compound; symmetry; experimental value; theory; remark; result
Ba₂CrKO₁₂Ru₂SrTi; #160; -; r²SCAN; -; "maximum local magnetic moment 1.96 μ_B; μ_0M_s 0.00 T; energetic preference for ferromagnetism over the lowest-lying alternative ordering -193 meV per magnetic atom"
FeGa₂S₅; #31; -; HSE06+D3; -; "maximum local magnetic moment 3.51 μ_B; μ_0M_s 0.29 T"
MgMn₂MoO₆; #4; -; r²SCAN+U; -; "maximum local magnetic moment 3.96 μ_B; μ_0M_s 0.00 T; energetic preference for ferromagnetism over the lowest-lying alternative ordering -15 meV per magnetic atom"
Co₃VY; #59; -; r²SCAN; the magnetic order is undecided; "maximum local magnetic moment 1.84 μ_B; μ_0M_s 0.00 T; magnitude of the spin polarisation P at the Fermi energy 0.00 %; energetic preference for ferromagnetism over the lowest-lying alternative ordering -3 meV per magnetic atom"
CoPt₂W; #139; -; revTPSS; -; "maximum local magnetic moment 1.15 μ_B; μ_0M_s 0.00 T; magnitude of the spin polarisation P at the Fermi energy 0.00 %; energetic preference for ferromagnetism over the lowest-lying alternative ordering -14 meV per magnetic atom"
CTh; #63; -; r²SCAN; the magnetic order is undecided; "maximum local magnetic moment 0.11 μ_B; μ_0M_s 0.11 T; magnitude of the spin polarisation P at the Fermi energy 6 %"
AlGdO₂; #147; -; r²SCAN; -; "maximum local magnetic moment 7.27 μ_B; μ_0M_s 0.00 T; magnitude of the spin polarisation P at the Fermi energy 0.00 %; energetic preference for ferromagnetism over the lowest-lying alternative ordering -15 meV per magnetic atom"
Mn6Fe; C2/m; -; r²SCAN; -; "maximum local magnetic moment 3.72 μ_B; μ_0M_s 0.00 T; magnitude of the spin polarisation P at the Fermi energy 0.00 %"
NiO₆Sc₃; #14; -; r²SCAN+U; -; "maximum local magnetic moment 0.95 μ_B; μ_0M_s 0.00 T; energetic preference for ferromagnetism over the lowest-lying alternative ordering -1 meV per magnetic atom"
SiTi₃; #82; -; r²SCAN; -; "maximum local magnetic moment 0.40 μ_B; μ_0M_s 0.00 T; magnitude of the spin polarisation P at the Fermi energy 0.00 %; energetic preference for ferromagnetism over the lowest-lying alternative ordering -6 meV per magnetic atom"
Ni3IrO5; P-1; -; r²SCAN+U; the magnetic order is undecided; "maximum local magnetic moment 1.67 μ_B; μ_0M_s 0.00 T"
MnTiO3; R3c; ordered moment 3.9 μB (for Mn, at 2 K, by neutron diffraction); r²SCAN; -; "maximum local magnetic moment 4.06 μ_B; μ_0M_s 0.00 T; energetic preference for ferromagnetism over the lowest-lying alternative ordering -43 meV per magnetic atom"
Ni6FeO7; C2; -; r²SCAN+U; -; "maximum local magnetic moment 3.33 μ_B; μ_0M_s 0.00 T; energetic preference for ferromagnetism over the lowest-lying alternative ordering -100 meV per magnetic atom"
Fe₅Sc₃V; #15; -; r²SCAN; -; "maximum local magnetic moment 2.50 μ_B; μ_0M_s 0.51 T; magnitude of the spin polarisation P at the Fermi energy 30 %"
Br₆GeHgMo; #2; -; r²SCAN+rVV10; -; "maximum local magnetic moment 0.79 μ_B; μ_0M_s 0.00 T; energetic preference for ferromagnetism over the lowest-lying alternative ordering -81 meV per magnetic atom"
CaHf₂MnSe₆; #19; -; r²SCAN; the magnetic order is undecided; "maximum local magnetic moment 4.36 μ_B; μ_0M_s 0.00 T; energetic preference for ferromagnetism over the lowest-lying alternative ordering -3 meV per magnetic atom"
CoF₆Sb; #148; -; r²SCAN+U+rVV10; -; "maximum local magnetic moment 2.65 μ_B; μ_0M_s 0.00 T; energetic preference for ferromagnetism over the lowest-lying alternative ordering -13 meV per magnetic atom"
IrNiPdRuYZn; #156; -; r²SCAN; the magnetic order is undecided; "maximum local magnetic moment 0.77 μ_B; μ_0M_s 0.01 T; magnitude of the spin polarisation P at the Fermi energy 0.00 %; energetic preference for ferromagnetism over the lowest-lying alternative ordering 0.0 meV per magnetic atom"
CoTa; #221; -; r²SCAN; -; "maximum local magnetic moment 1.69 μ_B; μ_0M_s 0.74 T; magnitude of the spin polarisation P at the Fermi energy 32 %; energetic preference for ferromagnetism over the lowest-lying alternative ordering 47.7 meV per magnetic atom"
La₂PuTh₂; #166; -; r²SCAN+rVV10; -; "maximum local magnetic moment 5.87 μ_B; μ_0M_s 0.48 T; magnitude of the spin polarisation P at the Fermi energy 27 %; energetic preference for ferromagnetism over the lowest-lying alternative ordering 47.1 meV per magnetic atom"
B₂CoMo₂; #127; -; r²SCAN; the magnetic order is undecided; "maximum local magnetic moment 1.23 μ_B; μ_0M_s 0.00 T; magnitude of the spin polarisation P at the Fermi energy 0.00 %; energetic preference for ferromagnetism over the lowest-lying alternative ordering -3 meV per magnetic atom"
Ni₃Pt₄; #71; -; r²SCAN; -; "maximum local magnetic moment 0.99 μ_B; μ_0M_s 0.52 T; magnitude of the spin polarisation P at the Fermi energy 63 %; energetic preference for ferromagnetism over the lowest-lying alternative ordering 16 meV per magnetic atom"
V3In2Sn5; C2/m; -; r²SCAN; -; "maximum local magnetic moment 2.17 μ_B; μ_0M_s 0.00 T; magnitude of the spin polarisation P at the Fermi energy 0.00 %; energetic preference for ferromagnetism over the lowest-lying alternative ordering -242 meV per magnetic atom"
Cr₃FeO₈; #65; -; r²SCAN; -; "maximum local magnetic moment 1.89 μ_B; μ_0M_s 0.42 T; magnitude of the spin polarisation P at the Fermi energy 100 %; energetic preference for ferromagnetism over the lowest-lying alternative ordering -83 meV per magnetic atom"